{"formula": "Pb4S2SeTe", "sg": "R3m", "case": "(11-20) surface, 4.4 Å film", "xc": "PBE", "theoretical minimum vertical band gap [eV]": 1.604}
{"formula": "B2NP", "sg": "P3m1", "case": "(11-20) surface, 5.8 Å film", "xc": "HSE06@PBE", "theoretical minimum vertical band gap [eV]": 1.812}
{"formula": "In3Ga3S2Se4", "sg": "Cm, No. 8", "xc": "PBE+D3(BJ)", "theoretical minimum vertical band gap [eV]": 0.542}
{"formula": "LuNaSSe", "sg": "I41md, No. 109", "case": "(100) facet, 11.2 Å thin film", "xc": "HSE06@PBE", "theoretical minimum vertical band gap [eV]": 3.289}
{"formula": "scheelite-type LuVO4", "sg": "I41/a, No. 88", "xc": "vdW-DF2", "theoretical minimum vertical band gap [eV]": 2.529, "experiment": "LuVO4 (I41/amd): band gap = 3.8 eV (single crystal)"}
{"formula": "wurtzite InN", "sg": "P63mc, No. 186", "case": "(11-20) facet, 10.7 Å thin film", "xc": "r2SCAN0", "theoretical minimum vertical band gap [eV]": 1.915, "experiment": "bulk InN (P63mc): band gap = 0.7 eV (photoluminescence)"}
{"formula": "marcasite FeS2", "sg": "Pnnm, No. 58", "case": "(010) facet, 10.8 Å thin film", "xc": "HSE06", "remark": "doubtful", "theoretical minimum vertical band gap [eV]": 1.784}
{"formula": "HfZrO4", "sg": "Pc, No. 7", "case": "(010) facet, 10.1 Å thin film", "xc": "HSE06@PBE", "theoretical minimum vertical band gap [eV]": 5.327}
{"formula": "A-type Y2O3", "sg": "P-3m1", "case": "(11-20) surface, 5.5 Å film", "xc": "PBEsol", "theoretical minimum vertical band gap [eV]": 2.338, "experiment": "bulk Y2O3 (Ia-3): band gap = 5.6 eV (approximate value)"}
{"formula": "BiSbTe3", "sg": "P21/m", "case": "sheet, 2 layers", "xc": "HSE06@PBE", "theoretical minimum vertical band gap [eV]": 0.741}
{"formula": "Si5CGe4", "sg": "Imm2, No. 44", "case": "(100) facet, 3.7 Å thin film", "xc": "PBEsol", "theoretical minimum vertical band gap [eV]": 0.989}
{"formula": "LaSO", "sg": "Cmce, No. 64", "case": "(110) facet, 10.7 Å thin film", "xc": "HSE06@PBE", "theoretical minimum vertical band gap [eV]": 2.995}
{"formula": "CuPt-ordered GaAlAs2", "case": "(11-20) facet, 8.0 Å thin film", "xc": "LDA", "theoretical minimum vertical band gap [eV]": 1.439}
{"formula": "cubic AlN", "sg": "F-43m, No. 216", "case": "(110) facet, 10.8 Å thin film", "xc": "PBEsol+D3(BJ)", "theoretical minimum vertical band gap [eV]": 2.668, "experiment": "AlN (F-43m): smallest direct gap = 5.93 eV (film, spectroscopic ellipsometry)"}
{"formula": "Mg2PBr", "sg": "R3m, No. 160", "case": "(11-20) facet, 16.9 Å thin film", "xc": "PBE0@PBE", "theoretical minimum vertical band gap [eV]": 2.255}
{"formula": "MgZn3S2Se2", "sg": "P3m1", "case": "(11-20) surface, 10.0 Å film", "xc": "PBE0@PBE", "theoretical minimum vertical band gap [eV]": 3.878}
{"formula": "AsN", "sg": "Cmc21", "case": "sheet, 3 layers", "xc": "RPBE", "theoretical minimum vertical band gap [eV]": 1.768}
{"formula": "MgZn4S5", "sg": "Imm2, No. 44", "case": "(100) facet, 3.8 Å thin film", "xc": "LDA", "theoretical minimum vertical band gap [eV]": 3.342}
{"formula": "Mg3P2", "sg": "Pn-3m", "case": "(111) surface, 3.5 Å film", "xc": "PBE0@PBE", "theoretical minimum vertical band gap [eV]": 2.764, "experiment": "bulk Mg3P2 (Ia-3): band gap = 1.6 eV (approximate value)"}
{"formula": "YOI", "sg": "P4/nmm, No. 129", "case": "sheet, N = 2 layers", "xc": "PBEsol", "theoretical minimum vertical band gap [eV]": 3.663}
{"formula": "Pb2SSe", "sg": "R3m, No. 160", "xc": "HSE06@PBE", "theoretical minimum vertical band gap [eV]": 0.466, "experiment": "PbS0.5Se0.5 (alloy, Fm-3m): band gap = 0.33 eV (300 K)"}
{"formula": "ZrGeO4", "sg": "Cmmm", "case": "(010) surface, 13.5 Å film", "xc": "HSE06@PBE", "theoretical minimum vertical band gap [eV]": 3.011}
{"formula": "SnSSe", "sg": "P3m1, No. 156", "xc": "LDA", "theoretical minimum vertical band gap [eV]": 0.914}
{"formula": "InAlN2", "sg": "R3m, No. 160", "case": "(11-20) facet, 10.0 Å thin film", "xc": "LDA", "theoretical minimum vertical band gap [eV]": 0.925, "experiment": "Al0.5In0.5N (alloy, wurtzite, P63mc): optical gap = 2.56 eV (film, sputtered on sapphire, degenerate n-type 10^20-10^21 cm-3, Burstein-Moss shifted)"}